Calculated properties

monoclinic MgZn2O3 in Cm by DFT-r2SCAN → computed widest DOS gap near the Fermi level EF 2.086 eV, computed E_LUMO − E_HOMO 2.086 eV [experimental value: MgZn2O3 (alloy, P63mc): band gap 3.99 eV (film, optical transmission)]